DFT results

- AlGa3As3Sb (R3m), (0001)-plane biaxial strain: -1.2%: DFT-HSE06 calculated direct band gap 0.719 eV, strain-induced change in total energy 3.718 meV/atom, mean in-plane normal stress in the tension-positive convention -1.993 GPa
- SnZnP2 (Aem2): B1WC calculated direct band gap 1.282 eV [experiment: SnZnP2 (I-42d): band gap = 1.66 eV]
- CaSrTe4 (P4/nbm), uniaxial strain ∥ [110]: +1.6%, transverse dimensions constant: DFT-r2SCAN calculated direct band gap 1.316 eV
- MgBa2F6 (I4/mmm): AM05 calculated direct band gap 7.025 eV
- GaScBr6 (Fm-3m): LAK calculated direct band gap 1.149 eV
- C18H16S2 (P21/c): HSEsol calculated direct band gap 3.476 eV
- LaY2Al3O9 (Cm): evGW@r2SCAN calculated direct band gap 4.813 eV
- As4S2TeSeCl4 (Cm): HSE06+D3 calculated direct band gap 1.852 eV
- Ag3Na2FrSb2 (R-3m): DD-PBE0 calculated direct band gap 0.765 eV
- Fe2Sr2NaN3 (Cc), lattice parameters set to NaBa2Fe2N3 values: DFT-HSE06 calculated direct band gap 1.618 eV, largest single-site spin moment (m_max) 3.198 μ_B
- K2TeBrCl5 (I4mm), uniaxially strained by -2.4% along [100]: DFT-HSE06 calculated direct band gap 3.381 eV, strain-induced change in total energy 0.651 meV/atom, σ (uniaxial, tension positive) -0.431 GPa
- Al3InP2SbAs (Cm), (100) biaxial strain, ε∥ = +2%, ε⊥ = 0: DFT-HSE06 calculated direct band gap 1.415 eV, harmonic mean of the directional hole effective masses 0.242 m₀, strain-induced change in total energy 10.22 meV/atom, mean in-plane normal stress in the tension-positive convention 3.246 GPa
- stannite CdCu2SiTe4 (I-42m), (110) biaxial strain, ε∥ = +2.4%, ε⊥ = 0: revPBE0 calculated direct band gap 1.752 eV
- Ga2S3 (R-3m): r2SCAN+rVV10 calculated direct band gap 0.937 eV [experiment: Ga2S3 (Cc): band gap = 3.2 eV]
- Pt2TiSe5Te (Cm), lattice parameters set to ZrPt2Se5Te values: optB88-vdW calculated direct band gap 0.321 eV
- MgTe (F-43m): DFT-r2SCAN calculated direct band gap 3.096 eV [experiment: band gap = 3.5 eV (quoted in the Experimental column of Table 1)]